{"formula": "MgCd2Zn3O6", "sg": "Cm", "xc": "PBE0", "calculated band gap [eV]": 2.70}
{"formula": "InScAl2O6(001) slab", "sg": "P21/c", "case": "7.7 Å film", "xc": "vdW-DF-cx", "calculated band gap [eV]": 1.25}
{"formula": "B2 potassium iodide", "expt.": "KI (rock salt, Fm-3m): band gap = 6.34 eV (mostly low-temperature values)", "xc": "PBE0@PBE", "calculated band gap [eV]": 4.88}
{"formula": "In3AlGa2P3As3", "sg": "P31m", "xc": "PBE", "remark": "doubtful: the gap is so narrow that the bands may be crossed or inverted", "calculated band gap [eV]": 0.05}
{"formula": "TaNb3O10", "sg": "Pm", "xc": "HSE06@PBE", "calculated band gap [eV]": 4.50}
{"formula": "MgCd3S2Se2", "sg": "Cm", "xc": "GLLB-SC", "calculated band gap [eV]": 2.28}
{"formula": "In2GaAlSbAs3", "sg": "Cm", "xc": "r2SCAN", "calculated band gap [eV]": 0.00}
{"formula": "orthorhombic dicobalt phosphide", "xc": "PBE+rVV10L", "calculated band gap [eV]": 0.00}
{"formula": "HZO", "sg": "I-4m2", "xc": "PBEsol", "calculated band gap [eV]": 4.03}
{"formula": "MgSnN2", "sg": "P-6m2", "expt.": "MgSnN2 (alloy, Fm-3m): band gap = 2.3 eV", "xc": "WC", "calculated band gap [eV]": 0.00}
{"formula": "HfW2TiO8(010) slab", "sg": "Cmmm", "case": "6.9 Å film", "xc": "r2SCAN", "calculated band gap [eV]": 0.00}
{"formula": "LiAg(10-10) slab", "sg": "P63/mmc", "case": "10.2 Å film", "xc": "PW91", "calculated band gap [eV]": 0.00}
{"formula": "MgAu2Al", "sg": "P63/mmc", "case": "(10-10) surface, 7.6 Å film", "xc": "PBE", "calculated band gap [eV]": 0.00}
{"formula": "HfTiSe2Te2", "sg": "Pm", "case": "two-dimensional crystal, 2 layers", "xc": "r2SCAN+rVV10", "calculated band gap [eV]": 0.00}
{"formula": "WSiC2(11-20) slab", "sg": "P3m1", "case": "4.6 Å film", "xc": "PBEsol", "calculated band gap [eV]": 0.00}
{"formula": "chalcopyrite CdGeAs2", "sg": "I-42d", "case": "(110) surface, 4.2 Å film", "expt.": "bulk CdGeAs2 (I-42d): band gap = 0.57 eV", "xc": "PBEsol", "calculated band gap [eV]": 0.97}
{"formula": "1T-SnSSe", "expt.": "SnSSe (alloy, P-3m1): band gap = 1.59 eV (nanostructure, diffuse reflectance)", "xc": "r2SCAN", "calculated band gap [eV]": 1.04}
{"formula": "Sc8AlGaN10", "sg": "R-3m", "xc": "HSEsol", "calculated band gap [eV]": 1.03}
{"formula": "Ga4Te2SeS", "sg": "Cm", "xc": "r2SCAN+D3(BJ)", "calculated band gap [eV]": 0.89}
{"formula": "TaNb3", "sg": "Fm-3m", "xc": "optB88-vdW", "calculated band gap [eV]": 0.00}
{"formula": "Pt2Co3Ni3", "sg": "C2/m", "xc": "r2SCAN", "calculated band gap [eV]": 0.00}
{"formula": "RuCo", "sg": "P2/m", "xc": "PBE", "calculated band gap [eV]": 0.00}
{"formula": "copper(311) slab", "sg": "Fm-3m", "case": "9.7 Å film", "expt.": "bulk Cu (Fm-3m): band gap = 0 eV (a metal, no gap)", "xc": "PBE", "calculated band gap [eV]": 0.00}
{"formula": "Li4La4Si5Ge", "sg": "Cm", "xc": "HSE06", "calculated band gap [eV]": 0.00}